PtS in P63/mmc was studied in GGA-PBE, where its density of states within about 0.2 eV of the Fermi level equals 0.554 states/eV per atom. α-trisilicon tetranitride in P31c, no. 159 ((10-10)-plane biaxial strain: -1.5%) was studied in HSE06@PBE, where its calculated smallest direct gap equals 6.028 eV. Experiment gives unstrained Si3N4 (P31c) an optical gap of 5.6 eV (powder, diffuse reflectance edge). Sn<sub>3</sub>TiBa<sub>4</sub>O<sub>12</sub> in Im-3m, no. 229 was studied in SevenNet-0 (machine-learned potential), where its energy of formation equals -2.5 eV per atom. Within GGA-PBE, ordered Ta<sub>0.5</sub>Nb<sub>2.5</sub>Mo<sub>3</sub>Al<sub>2</sub> in C2, no. 5 is found to have a volume of 16 Å³ per atom. WInO<sub>3</sub> in Pm-3m, no. 221 (R3c symmetry prior to optimization) was studied in GGA-PBEsol (remark: doubtful), where its density of states within about 0.4 eV of the Fermi level equals 0.248 states/eV per atom. Within optB88-vdW, ordered SnSTe<sub>0.5</sub>Se<sub>0.5</sub> in P3m1, no. 156 is found to have a calculated band gap of 0.0 eV. ordered In<sub>0.6</sub>Ga<sub>0.2</sub>Al<sub>0.2</sub>N in R3m, no. 160 was studied in PET-OMat-S (machine-learned potential), where its lowest optical phonon at the zone centre (negative if imaginary) equals 57.90 cm⁻¹. Pt<sub>3</sub>Pd in Pm-3m, no. 221 was studied in r²SCAN, where its volume equals 15 Å³ per atom. Ti<sub>4</sub>B<sub>3</sub>C in Pm, no. 6 was studied in GGA-PBE, where its shortest distance from B to its first shell of neighbours equals 1.758 Å and its longest distance from B to its first shell of neighbours equals 1.781 Å. A free-standing 2D crystal of ordered AlTe<sub>0.25</sub>Se<sub>0.5</sub>S<sub>0.25</sub> (+1.5% in-plane biaxial strain) was studied in DFT-LDA (remark: doubtful), where its ionization potential equals 5.9 eV. NbYMg<sub>2</sub>O<sub>6</sub> in Cc, no. 9 was studied in PBE0, where its calculated smallest direct gap equals 5.818 eV. Within GGA-PBEsol, SnSiO4 in P2 (+1% uniaxial strain along [010]) is found to have a hole mass (harmonic mean over directions) of 5.146 m_e, an energy relative to the unstrained cell of 0.007 meV/atom and a uniaxial stress, positive in tension of 0.321 GPa. Within MACE-MPA-0+D3(BJ) (machine-learned potential), antimony sulphoiodide in Pnma, no. 62 ((001)-plane biaxial strain: +1%) is found to have an energy relative to the unstrained cell of 0.802 meV/atom and a mean in-plane stress, positive in tension of 0.427 GPa. In<sub>3</sub>P<sub>2</sub>As in P3m1, no. 156 ((0001)-plane biaxial strain: -1%) was studied in GFN1-xTB (tight binding), where its volume equals 27 Å³ per atom. KMgAs in P4/nmm (-1.5% biaxial strain in the (100) plane) was studied in PW91, where its lowest optical phonon at the zone centre (negative if imaginary) equals 96.85 cm⁻¹. Within MACE-MPA-0 (machine-learned potential), Hf2Li in I4/mmm (on the lattice of Hf2Ag) is found to have a lowest optical phonon at the zone centre (negative if imaginary) of 105.6 cm⁻¹. Ni<sub>3</sub>Hf<sub>2</sub>Si<sub>4</sub> in Cmce, no. 64 ((001)-plane biaxial strain: +3%) was studied in GGA-PBEsol, where its volume equals 14 Å³ per atom. Within r2SCAN+D3(BJ), AlB<sub>3</sub>N<sub>3</sub>As in P3m1, no. 156 is found to have a density of states within about 0.2 eV of the Fermi level of 0.197 states/eV per atom. FeNi<sub>3</sub> in C2/m, no. 12 ((001)-plane biaxial strain: +0.5%) was studied in GGA-PBE, where its lattice constant a equals 8.343 Å, its lattice constant b equals 2.512 Å, its lattice constant c equals 4.332 Å, its density equals 8.623 g/cm³, its mean distance to the nearest neighbour equals 2.498 Å and its shortest distance from Fe to its first shell of neighbours equals 2.504 Å. LiCsO in Cmcm, no. 63 was studied in rSCAN, where its mean electron mass equals 0.46 electron masses. Within DFT-LDA, Se in Pm-3m is found to have a density of states within about 0.2 eV of the Fermi level of 0.488 states/eV per atom and a mean Fermi velocity of 16.11 10⁵ m/s. Within GGA-PBEsol, a free-standing 2D crystal of Mn<sub>2</sub>S<sub>2</sub>Se (with the lattice vectors of Ti<sub>2</sub>S<sub>2</sub>Se) is found to have a work function of 5.5 eV. AuCuSnBi in P3m1 was studied in WC (remark: doubtful: it includes the strain energy of another functional's geometry), where its energy of formation equals -0.1 eV per atom. zinc tin nitride in Ima2, no. 46 was studied in GGA-PBEsol, where its energy of formation equals -0.2 eV per atom.